Calculated properties

r²SCAN0 gives CsLiSO4 (P21/c) a calculated least direct gap of 8.47 eV, a density of 3.50 g/cm³ and an energy above competing phases of -19 meV/atom.
DFT-r2SCAN predicts that ZrIrGa2 (Cmcm) has a formation energy of -0.8 eV per atom.
DFT-PBE gives monoclinic RbTaO3 (C2/m) a calculated least direct gap of 3.69 eV.
r²SCAN0 predicts that KMgBe$_3$F$_9$ (P6$_3$) has a calculated least direct gap of 11.16 eV, a density of 2.36 g/cm³ and an energy above competing phases of 12 meV/atom.
r²SCANh predicts that ilmenite AgSbO$_3$ has a calculated least direct gap of 1.65 eV, a calculated band gap with spin-orbit coupling of 1.58 eV, a density of 6.72 g/cm³ and an energy above competing phases of 25 meV/atom. Experimentally, AgSbO3 (R-3) has a band gap of 2.5 eV (ilmenite, ceramic, 300 K, spectroscopic ellipsometry). Experimentally, AgSbO3 (Fd-3m) has a band gap of 2.3 eV (powder, spectroscopic ellipsometry).
r²SCAN+rVV10 predicts that Rb$_2$AgVSe$_4$ (I$\bar{4}$2m) has a volume of 28 Å³ per atom. Measurements on Rb2AgVSe4 (Fddd) find a volume of 30.71 Å³/atom (diffraction).
r²SCAN+U gives CoMn2O4 (Cm) a volume of 11 Å³ per atom.
r²SCAN+U+rVV10 gives MnSeO$_4$ (Pnma) a density of 4.13 g/cm³ and an energy above competing phases of 74 meV/atom. Experimentally, it has a density of 4.157 g/cm³ (β, ZnSO4 type, X-ray density).